| compound | space group | theory | volume [Å³/atom] | experimental value |
|---|---|---|---|---|
| Cd₃Cs₂Te₄ | Ibam, orthorhombic | r2SCAN | 39.5 | volume = 37.08 Å³/atom (diffraction) |